Task: estimate the HISS result for a (11-20)-oriented surface of Cu1 Pt2 Sc4 Zn1 (space group R-3m) (4.6-Å-thick slab).
Answer: work function Φ 3.62 eV

Task: estimate the r²SCAN+D3(BJ)-ATM+SOC result for a (11-20)-oriented surface of B4 Ta1 V1 (space group P6/mmm) (7.6-Å-thick slab).
Answer: work function Φ 4.94 eV

Q: What does MACE-MPA-0 (machine-learned potential) give for a (10-10)-oriented surface of La1 P2 Y1 (space group R-3m) (10.6-Å-thick slab)?
A: The surface energy γ is 1.63 J/m².

Task: estimate the HSE result for a (100)-oriented surface of Nb1 Rh5 (space group Cmmm) (7.7-Å-thick slab).
Answer: work function Φ 4.78 eV

Q: What does HSE give for a (100)-oriented surface of Ag1 W7 (space group Cmmm) (7.9-Å-thick slab) (remark: doubtful: it includes the strain energy of another functional's geometry)?
A: The surface energy γ is 3.63 J/m².

Task: estimate the r²SCAN result for the N_O defect (next to 6 Sr) in ordered Sr0.75Ca0.25O (space group Pm-3m) (sublattice concentration 1/16).
Answer: a-axis length 5.093 angstrom, ⟨d_NN⟩ (dopant site, 6-fold coordination) 2.577 angstrom and volume change per atom 0.689 %

Q: What does r²SCAN give for TaW5Mo3 (space group P-1)?
A: The a-axis length is 5.265 angstrom, the unit cell dimension b is 7.095 angstrom and the unit cell dimension c is 8.260 angstrom.

Task: estimate the PET-OMAD-S (machine-learned potential) result for Lu2Rh5B4 (space group Fmmm).
Answer: cell volume per atom 13.0 Å³ per atom

Q: What does GGA-PBEsol give for the (100) surface of CeRh2B2C (space group I4/mmm) (5.7 Å film)?
A: The surface energy γ is 2.30 J/m².

Task: estimate the HSE result for Pd1 Rh4 Ta5 (space group P4/mmm).
Answer: computed electronic band gap 0.00 eV

Q: What does BEEF-vdW give for a (100)-oriented surface of ordered Sr0.5Ca0.5TiO3 (space group I-42m) (10.8-Å-thick slab)?
A: The electron affinity is 3.94 eV.

Q: What does HSE give for a (001) film of Co2Ni (about 10 Å thick ({100} on the underlying cubic axes), with Fe for the outermost Co)?
A: The DOS within ~0.2 eV of E_F is 0.317 states/eV per atom and the largest local magnetic moment (spin contribution) is 3.388 μ_B.

Task: estimate the r²SCAN result for a (001)-oriented surface of lead zirconate (space group P21/c) (11.3-Å-thick slab).
Answer: surface energy γ 0.62 J/m²

Task: estimate the r²SCAN-L result for a neutral Sb vacancy (5-fold site) in Sr2Ir4InSb3 (space group P-4m2) (40-atom cell, from the pure elements) (remark: doubtful: it includes the strain energy of another functional's geometry).
Answer: defect formation enthalpy ΔH_f 3.02 eV

Task: estimate the HSE result for the Al_Si defect in Sc3 Si2 (space group P4/mbm) (sublattice concentration 1/12).
Answer: DOS within ~0.4 eV of E_F 0.598 states/eV per atom

Task: estimate the GGA-PBEsol result for a vanadium-on-Sc substitution (site 3 of 3) in B-type scandium oxide (space group C2/m) (sublattice concentration 1/12).
Answer: net magnetic moment of the simulation cell (spin only) 2 μ_B

Q: What does LDA give for Al2 Se4 Te1 (space group I4/m)?
A: The computed electronic band gap is 1.39 eV.

Q: What does r²SCAN give for the Sn_i (q = 0) defect in Ba2 O6 Sn1 Zr1 (space group P4/mmm) (30-atom cell, chemical potentials of the pure elements)?
A: The defect formation enthalpy ΔH_f is 9.49 eV.

Q: What does MS-PBEl give for a (100)-oriented surface of Pd3 W1 (space group Pmmn) (4.5-Å-thick slab)?
A: The DOS within ~0.2 eV of E_F is 0.712 states/eV per atom.

Q: What does r²SCAN+D3(BJ) give for an atomically thin sheet of O5 Se1 U1 (space group P21/m) (1 monolayer)?
A: The E_f is -2.14 eV/atom.

Q: What does r²SCAN give for Ir2Cu2SO5 (space group Cm)?
A: The crystallographic density D_x is 8.265 g/cm^3, the avg. NN distance r_NN is 1.972 angstrom, the a-axis length is 5.414 angstrom, the unit cell dimension b is 8.577 angstrom, the unit cell dimension c is 5.919 angstrom and the lattice parameter β (conventional cell) is 114.3 °.

Task: estimate the GGA-PBEsol result for As substituting for S in GdSF (space group P4/nmm) (1 in 8).
Answer: a-axis length 3.800 angstrom, unit cell dimension c 6.865 angstrom, ⟨d_NN⟩ (dopant site, 13-fold coordination) 3.086 angstrom and volume change per atom 1.334 %

Task: estimate the SevenNet-l3i5+D3(BJ) (machine-learned potential) result for Ba2 O9 Si3 Sr1 (space group R-3m).
Answer: arithmetic mean of the Voigt and Reuss shear moduli 85.24 GPa, VRH Young's modulus 211.4 GPa, stiffness matrix element C11 259.4 GPa, stiffness matrix element C12 101.5 GPa, stiffness matrix element C13 32.95 GPa and stiffness matrix element C33 366.7 GPa

Q: What does r²SCAN give for the Na_i (q = 0) defect in Cs2 I6 Na1 V1 (space group P-3m1) (calculated in a cell of 30 atoms)?
A: The largest displacement magnitude among host-lattice atoms is 0.476 angstrom.

Q: What does r²SCAN+D4 give for N substituting for S (site 7 of 7) in MgZn6S7 (space group R3m) (1 in 21) (remark: doubtful: the moment doesn't fit the electron count, so bands are partly filled on this k-mesh)?
A: The computed width of the largest electronic gap close to E_F is 2.791 eV and the computed energy of the lowest unoccupied state relative to the highest occupied state is 0.000 eV.

Q: What does HISS give for a (110) film of WRu2Si (about 8 Å thick (on the ordered crystal's own axes), with Fe for the outermost Ru)?
A: The magnetic moment is 0.51 μ_B/atom.

Task: estimate the r²SCAN+SOC result for Ag3 Ga1 Sr3 Zn7 (space group P1) (dopants on nearby sites) (remark: doubtful: it includes the strain energy of another functional's geometry).
Answer: pair interaction energy (negative = attractive) 0.036 eV

Task: estimate the LDA result for the (100) surface of RbSnCl3 (space group P21/m) (10.9 Å film) (remark: doubtful: it includes the strain energy of another functional's geometry).
Answer: surface energy γ 0.15 J/m²

Task: estimate the r²SCAN result for Cu1 O2 Rb1 (space group P21/m).
Answer: cell volume per atom 19.5 Å³ per atom
When Cu1 O2 Rb1 (Cmcm) is measured, the volume is 19.50 Å³/atom (diffraction).

Q: What does r²SCAN+D4 give for the Zn_Al (q = 0) defect in ordered ZnIn0.5Al1.5O4 (space group R-3m) (28-atom cell, chemical potentials of the pure elements)?
A: The defect formation enthalpy ΔH_f is 6.07 eV.

Q: What does PET-OMat-S (machine-learned potential) give for the v_Al (q = 0) defect (next to 4 Al and 12 Mn) in Al3 Hf1 Mn8 (space group P3m1) (36-atom cell, chemical potentials of the pure elements)?
A: The defect formation enthalpy ΔH_f is 3.21 eV.

Task: estimate the HSE result for a (110)-oriented surface of Mo4 Ni1 Ta5 (space group P4/mmm) (4.5-Å-thick slab).
Answer: computed electronic band gap 0.00 eV